{"compound": "ordered K0.5Na0.5CrSe2", "space_group": "C2/m, No. 12", "system": "FM", "method": "DFT (PBEsol)", "ΔEf [eV atom⁻¹]": -0.78}
{"compound": "ordered In0.25Al0.75P0.5As0.5", "space_group": "Pmm2, No. 25", "system": "+0.8% uniaxial deformation along [100]", "method": "r2SCAN meta-GGA", "mean atomic volume [A^3/atom]": 23.0}
{"compound": "Lu2Si2O7", "space_group": "Fd-3m", "system": "+0.5% uniaxial strain along [110]", "method": "HSE06@PBE", "calculated VBM–CBM gap [eV]": 7.16, "experiment": "unstrained Lu2Si2O7 (C2/m): optical gap = 7.15 eV (10 K, exciton peak in synchrotron VUV luminescence excitation)"}
{"compound": "FeCo4", "space_group": "I4/mmm, No. 139", "system": "+1% uniaxial deformation along [100]", "method": "DFT (PBE)", "mean density of states in a window of roughly ±0.2 eV centred on EF [states/eV per atom]": 0.942, "spin polarization ratio near the Fermi energy [%]": -59.98, "maximum spin magnetic moment on a single atom [Bohr magnetons]": 2.489}
{"compound": "InGaO3", "space_group": "R-3, No. 148", "system": "-0.8% uniaxial deformation along [1-100]", "method": "DFT (PBEsol)", "mean atomic volume [A^3/atom]": 11.4, "experiment": "unstrained InGaO3 (P63/mmc): volume = 11.42 Å³/atom (diffraction)"}
{"compound": "MnGa4", "space_group": "Im-3m, No. 229", "system": "-1.2% (001) biaxial strain", "method": "PET-OMat-S (machine-learned potential)", "E_strain [meV atom⁻¹]": 2.694, "mean biaxial stress (tension positive) [GPa]": -2.018}
{"compound": "BiFeO3", "space_group": "R3c, No. 161", "system": "AFM, alternating (0001) planes", "method": "DFT (PBE)", "maximum spin magnetic moment on a single atom [Bohr magnetons]": 3.609, "experiment": "BiFeO3 (rhombohedrally distorted perovskite, R3c): ordered moment = 4.11 μB (single crystal, for Fe)"}
{"compound": "WTe2", "system": "sheet", "method": "DFT-LDA", "electron affinity χ [eV]": 3.65}
{"compound": "CaCN2", "space_group": "R-3m, No. 166", "method": "PET-OMat-S (machine-learned potential)", "mean atomic volume [A^3/atom]": 14.9, "experiment": "volume = 14.54 Å³/atom (diffraction)"}
{"compound": "Mn3Fe3Sn2N2", "space_group": "P-4m2, No. 115", "method": "PET-OMat-S (machine-learned potential)", "B0 [GPa]": 94}
{"compound": "diamond cubic Si", "space_group": "Fd-3m", "method": "PBEsol+SOC", "calculated VBM–CBM gap [eV]": 0.46, "experiment": "band gap = 1.12 eV (diamond cubic, 300 K, absorptance spectroscopy with Tauc analysis)"}
{"compound": "Cd2AsCl", "space_group": "R-3m", "method": "r2SCAN meta-GGA", "calculated VBM–CBM gap [eV]": 0.00}
{"compound": "Sc2B3N5", "space_group": "C2, No. 5", "method": "PET-MAD-S 1.6 (machine-learned potential)", "B0 [GPa]": 207}
{"compound": "RuCoAl2", "space_group": "Fm-3m, No. 225", "method": "DFT (PBEsol)", "remark": "doubtful", "mean density of states in a window of roughly ±0.2 eV centred on EF [states/eV per atom]": 0.503}
{"compound": "Ga6AlP7", "space_group": "R3m, No. 160", "method": "DFT (PBE)", "mean atomic volume [A^3/atom]": 20.8}
{"compound": "TaVMoSi6", "space_group": "P2, No. 3", "system": "-2.4% (001) biaxial strain", "method": "PET-OMat-S (machine-learned potential)", "E_strain [meV atom⁻¹]": 22.56, "mean biaxial stress (tension positive) [GPa]": -11.36}
{"compound": "CsTiSSe", "space_group": "Pmm2, No. 25", "method": "DFT-LDA", "magnetic moment per atom [μB/atom]": 0.22}
{"compound": "ordered Mg0.5Cd0.5Te", "space_group": "P3m1, No. 156", "method": "HSE06@PBE", "calculated VBM–CBM gap [eV]": 1.95}
{"compound": "Sc2Ge2S5", "space_group": "P-3m1, No. 164", "method": "vdW-DF-C09", "mean atomic volume [A^3/atom]": 20.5}
{"compound": "Sr4Ni6TeO16", "space_group": "Fmm2", "method": "r2SCAN meta-GGA", "calculated E_CBM − E_VBM over the mesh k-points only (may exceed the true Eg, taken as 0 if below 0.1 eV) [eV]": 0.87}
{"compound": "Hf2Ti5N7", "space_group": "C2/m", "system": "C2/m order with 43% unlike pairs", "method": "DFT (PBE)", "ΔEf [eV atom⁻¹]": -1.81}
{"compound": "HgZn3S4", "space_group": "P3m1", "system": "-1.5% biaxial strain in the (0001) plane", "method": "r2SCAN meta-GGA", "orientationally averaged effective hole mass (harmonic average) [m_e]": 0.487}
{"compound": "CuGaO2", "space_group": "Cmc21, No. 36", "system": "+1.5% (010) biaxial strain", "method": "r2SCAN+rVV10", "remark": "doubtful", "mean density of states in a window of roughly ±0.2 eV centred on EF [states/eV per atom]": 0.141}
{"compound": "Mn6CBi4", "space_group": "P63/mmc", "method": "DFT (PBE)", "magnetic moment per atom [μB/atom]": 1.72}